Simulation summary

At the PBEsol level, GaIn2Te2Se (space group Immm) shows a volume per atom of 26.2 Å3/atom.
Experiment gives unstrained Cu5Gd (P6/mmm) a volume of 15.02 Å³/atom (diffraction). At the MACE-MPA-0 (machine-learned potential) level, CaCu5-type Cu5Gd ((0001) in-plane biaxial strain of -1%) shows a volume per atom of 15.2 Å3/atom.
According to PBEsol, Sc2O2Se (space group I4/mmm) has a volume per atom of 14.5 Å3/atom.
At the PBEsol level, ordered Ni2Ge0.75Si0.25 (space group Pmm2) (-0.75% [010] uniaxial strain) shows a volume per atom of 11.2 Å3/atom.
At the PET-OMAD-S (machine-learned potential) level, SnGe2Si2 (space group R3m) (-2.4% biaxial strain in the (0001) plane) shows a volume per atom of 22.9 Å3/atom.
At the PBE level, strontium bismuth niobium oxide (Sr4BiNbO8) (space group C2/m) shows a volume per atom of 16.7 Å3/atom.
According to GFN1-xTB (tight binding), GeSn5 (space group P3m1) (-1.5% [0001] uniaxial strain) has a volume per atom of 32.1 Å3/atom.
At the GFN1-xTB (tight binding) level, SnGeSi (space group C2/m) ((001) in-plane biaxial strain of +1%) shows a volume per atom of 26.0 Å3/atom.
Experiment gives KNbO3 (Amm2) a volume of 12.94 Å³/atom (diffraction). According to r²SCAN, KNbO3 (space group Amm2) has a volume per atom of 13.0 Å3/atom.
In the lab, InN (P63mc) shows a volume of 15.39 Å³/atom (diffraction). At the GFN1-xTB (tight binding) level, B1 indium nitride shows a volume per atom of 14.3 Å3/atom.
Measurements on unstrained NaMnO2 (C2/m) find a volume of 10.70 Å³/atom (diffraction). At the PET-OMat-S (machine-learned potential) level, sodium manganese dioxide (NaMnO2) (space group P-1) (+0.5% [001] uniaxial strain) shows a volume per atom of 11.4 Å3/atom.
According to GFN1-xTB (tight binding), rock-salt AlP (space group Fm-3m) has a volume per atom of 17.4 Å3/atom.
Measurements on InBi (P4/nmm) find a volume of 29.88 Å³/atom (diffraction). According to r²SCAN, InBi (space group R-3m) has a volume per atom of 29.5 Å3/atom.
According to PET-OMAD-S (machine-learned potential), half-Heusler titanium cobalt antimonide ((111) in-plane biaxial strain of -1%) has a volume per atom of 16.2 Å3/atom.
In the lab, Mg2SiO4 (Pnma) shows a volume of 10.34 Å³/atom (diffraction). At the SevenNet-l3i5 (machine-learned potential) level, magnesium orthosilicate (Mg2SiO4) (space group Pbam) shows a volume per atom of 9.1 Å3/atom.
According to PBE, Ta2NbMoP4 (space group Pm) has a volume per atom of 15.9 Å3/atom.
At the PBE level, L21 AlFe2Ta shows a volume per atom of 13.0 Å3/atom.
According to PBEsol, barium strontium ruthenium oxide (BaSrRu2O6) (space group Imm2) (-1.5% [010] uniaxial strain) has a volume per atom of 12.2 Å3/atom.
At the PBEsol level, tantalum tungsten molybdenum carbide (Ta2WMo2C5) (space group P3m1) ((0001) in-plane biaxial strain of +2%) shows a volume per atom of 11.0 Å3/atom.
At the MACE-MPA-0+D3(BJ) (machine-learned potential) level, yttrium lutetium aluminum oxide (YLuAl2O6) (space group P-3m1) shows a volume per atom of 11.5 Å3/atom.
In the lab, Si3N4 (P63/m) at ambient pressure shows a volume of 10.39 Å³/atom (200 K, diffraction). At the PBEsol level, γ-silicon nitride (space group Fd-3m) (external pressure of 4 GPa) shows a volume per atom of 8.2 Å3/atom.
At the PBE+D3(BJ) level, NbPtS4 (space group C2/m) (at 0.5 GPa) shows a volume per atom of 18.6 Å3/atom.
According to PBE+D3(BJ), WNbS2Se2 (space group P3m1) ((0001) in-plane biaxial strain of -0.8%) has a volume per atom of 18.9 Å3/atom.
According to PET-OMAD-S (machine-learned potential), gold gallium telluride (AuGaTe2) (space group R-3m) has a volume per atom of 23.6 Å3/atom.